Computed values

V2WO8 in #35, (001) biaxial strain, ε = -0.5%
functional: r²SCAN
lattice constant a: 3.674 angstrom
length of lattice vector b: 19.17 angstrom
unit-cell edge length c: 4.001 angstrom
theoretical density: 4.875 g/cm³
average distance from each atom to its closest neighbor: 1.738 angstrom
d_min(V–first shell): 1.601 angstrom

ZrSn2S4Se2 in #8, [010] axis strained by +2.4%, remaining dimensions unchanged
functional: LDA
me*: 0.79 m_0

TiB12 in Fm-3m, on the lattice of HfB12
functional: PBEsol
Poisson's ratio (Hill): 0.182
longitudinal acoustic velocity (polycrystalline average): 12.41 km s⁻¹
polycrystalline shear wave velocity: 7.740 km s⁻¹
Debye temperature from elastic wave velocities: 1289 K

SnPtO4 in #10
functional: PBEsol
K0: 194 GPa

NaAgIn2Se4 in #5
functional: WC
calculated bandgap: 0.63 eV

LuIn2 in #191
functional: SevenNet-l3i5 (machine-learned potential)
Debye temperature from elastic wave velocities: 110.1 K

FeIr4 in #12
functional: PBEsol+SOC
total magnetic moment per atom: 0.00 μB/atom

Zr4TaN4 in #87, (001) biaxial strain, ε = +1%
functional: BEEF-vdW
electronic density of states near the Fermi level (within about 0.2 eV): 0.342 states/eV per atom
strain energy: 4.230 meV per atom
mean in-plane stress (negative in compression): 5.200 GPa

Y4OTe5 in C2/m
functional: MACE-MPA-0 (machine-learned potential)
formation energy: -1.56 eV per atom

Al3Cu7 in #8
functional: r²SCAN
cell volume per atom: 12.4 Å3/atom

Mg2MoO5 in #63, external pressure of 15 GPa
functional: PET-MAD-S 1.6 (machine-learned potential)
cell volume per atom: 10.8 Å3/atom

CaAgSb in #187
functional: r²SCAN
formation energy: -0.76 eV per atom

Sr2AsBr in R-3m, on the lattice of Sr2AsCl
functional: HISS
C13: 26.27 GPa
C33: 48.40 GPa
C44: 25.06 GPa
Poisson's ratio (Hill): 0.253
longitudinal acoustic velocity (polycrystalline average): 3.963 km s⁻¹
polycrystalline shear wave velocity: 2.279 km s⁻¹

ZnCd3S4 in #6
functional: PBEsol+D3(BJ)
orientationally averaged effective hole mass (harmonic average): 0.348 m_0

SnGeSi4C4 in #8
functional: OFR2
electronic density of states near the Fermi level (within about 0.2 eV): 0.084 states/eV per atom

Ru3Cu2Co2 in C2/m
functional: PBEsol+SOC
electronic density of states near the Fermi level (within about 0.2 eV): 1.127 states/eV per atom
max. atomic spin moment ms: 1.243 μ_B
largest absolute orbital contribution to an atom's magnetic moment: 0.068 μ_B

Au3PS4 in P-43m
functional: GAM
electronic density of states near the Fermi level (within about 0.2 eV): 0.060 states/eV per atom

CaLa2Ag6 in #191, [11-20] axis strained by -2.4%, remaining dimensions unchanged
functional: PET-OMat-S (machine-learned potential)
strain energy: 4.189 meV per atom
uniaxial tensile stress (negative in compression): -2.295 GPa

HfCuGa2 in #63
functional: HSE12
cell volume per atom: 15.9 Å3/atom

hcp copper in #194
functional: sX-LDA
calculated bandgap: 0.00 eV
observed: Cu (Fm-3m): band gap = 0 eV (a metal, no gap)

LaNbCo4 in #216
functional: PBEsol
electronic density of states near the Fermi level (within about 0.2 eV): 1.301 states/eV per atom

CdZn3Se2Te2 in R3m
functional: r2SCAN+rVV10
remark: doubtful: it includes the strain energy of another functional's geometry
formation energy: -0.63 eV per atom

La3Ag3Sb4 in #220
functional: evGW@r2SCAN
calculated smallest valence-to-conduction band gap at the same k-point: 1.014 eV

Ca2TiO4 in #91
functional: rigid-ion Morse (force field)
cell volume per atom: 13.8 Å3/atom